epsilon-GaSe by HSE06 → calculated Eg (direct) 1.75 eV, calculated E_gap with SO coupling 1.72 eV; vs experimental value: smallest direct gap 2.02 eV (2H epsilon layered hexagonal, 300 K, optical absorption), band gap 2.03 eV (300 K, quoted from Bube 1960)
chalcopyrite BeSiN2 (I-42d) by r2SCANh → calculated band gap 4.93 eV
SrAl2O(BO3)2 (P312) by HSE06 → calculated band gap 6.40 eV
AcMg2Ag4 (I4/mmm), spin-orbit: if heavy by Ziman's formula (on r2SCAN's electron-phonon coupling, with PBEsol's spin-orbit correction) → relative increase in electron-phonon resistivity with temperature at room temperature in r²SCAN (spin-orbit correction included, if any) 0.347 % per K
Fe2Ge3 (P-4c2) by r²SCAN → largest local moment 1.87 μB, saturation magnetization 0.00 T
Bi4O4SeCl2 (I4/mmm) by Meep, on r2SCAN with the gap of HSE06 → WGP ER (λ = 248 nm) 44.9 dB, WGP transmittance at 248 nm 36 %
Ba5Nb5O14 (P2/m) by Meep, on r2SCAN → WGP ER (λ = 248 nm) 16.2 dB, WGP transmittance at 248 nm 58 %
Li2MgTiO4 (Pmn2_1) by r2SCAN, for one domain at 0 K → magnitude of the longitudinal piezoelectric coefficient d33 along c 30.2 pC/N